{"compound": "Cu2Pt", "space_group": "Fd-3m", "method": "DFT (PBEsol)", "density of states within about 0.2 eV of the Fermi level [states/eV per atom]": 0.343, "Drude plasma energy (mean over directions) [eV]": 6.319, "resistivity times mean free path, ρλ (mean over directions) [10⁻¹⁶ Ω m²]": 9.534}
{"compound": "SbBiTeSe2", "space_group": "Cm", "method": "HSE06+D3(BJ)", "computed band gap [eV]": 0.9, "experiment": "SbBiTeSe2 (alloy, R-3m): band gap = 0.16 eV (300 K, onset of infrared transmittance)"}
{"compound": "Ti2HfMo2", "space_group": "R-3m", "system": "same cell size and shape as Ti2TaMo2", "method": "HSE06 hybrid DFT", "density of states within about 0.2 eV of the Fermi level [states/eV per atom]": 0.714}
{"compound": "Li2AlGaSe4", "space_group": "I-4", "method": "HSE06 hybrid DFT", "lowest optical phonon at the zone centre (negative if imaginary) [cm⁻¹]": 78.96}
{"compound": "Nb5Fe", "space_group": "P4/mmm", "method": "r2SCAN meta-GGA", "density [g/cm³]": 8.490, "mean distance to the nearest neighbour [Å]": 2.783, "lattice constant a [Å]": 3.243, "lattice constant c [Å]": 9.680, "mean distance from the Fe site to its 8 nearest neighbours [Å]": 2.737}
{"compound": "Ca2Au3Si", "space_group": "Pmm2", "method": "DFT (PBEsol)", "longitudinal speed of sound in a polycrystal [km/s]": 3.451, "transverse speed of sound in a polycrystal [km/s]": 1.796, "elastic Debye temperature [K]": 216.5}
{"compound": "AgMg4Zn", "space_group": "Cmmm", "method": "MACE-MPA-0 (machine-learned potential)", "elastic Debye temperature [K]": 257.0}
{"compound": "MgGeN2 (magnesium germanium nitride)", "space_group": "P3m1", "method": "PET-MAD-S 1.6 (machine-learned potential)", "remark": "without LO-TO splitting", "top optical phonon [cm⁻¹]": 851}
{"compound": "In2SiO", "space_group": "R-3m", "method": "DFT (PBEsol)", "bulk modulus [GPa]": 77}
{"compound": "WOF4 (tungsten oxide tetrafluoride)", "space_group": "I4", "method": "r²SCAN+rVV10", "lowest optical phonon at the zone centre (negative if imaginary) [cm⁻¹]": 114.7}
{"compound": "BiSeO", "space_group": "I4/mmm", "method": "DFT (PBEsol)", "computed band gap [eV]": 0.3}
{"compound": "KZn4P3", "space_group": "R-3m", "method": "HSE06 hybrid DFT", "computed smallest direct gap [eV]": 1.386}
{"compound": "MgCd2Zn3O6", "space_group": "P3m1", "method": "PET-MAD-S 1.6 (machine-learned potential)", "bulk modulus [GPa]": 123}
{"compound": "LuBiO3", "space_group": "R-3", "system": "under 4 GPa pressure", "method": "PET-OMAD-S (machine-learned potential)", "volume [Å³ per atom]": 14}
{"compound": "HgP2", "space_group": "Pna21", "system": "-0.75% [001] uniaxial strain", "method": "DD-PBE0+SOC", "computed smallest direct gap [eV]": 1.754}
{"compound": "Bi4Se2S", "space_group": "R-3m", "system": "under 3 GPa pressure", "method": "DFT-LDA", "lowest optical phonon at the zone centre (negative if imaginary) [cm⁻¹]": 37.11}